compound; space group; case; method; K0 [GPa]; observed
YGaO₃; C2/m; -; SevenNet-l3i5 (machine-learned potential); 128; -
bcc Fe; -; -; GGA-PBEsol; 216; bulk modulus = 160 GPa (bcc)
Na₂O; Pn3̄m; at the lattice parameters of Ag₂O; PET-OMat-S (machine-learned potential); 56; unstrained Na2O (Fm-3m): bulk modulus = 55.6 GPa (synchrotron powder X-ray diffraction in a diamond anvil cell)
Hf2N2O; Cmc21; on the lattice of Ti2N2O; SevenNet-0 (machine-learned potential); 84; -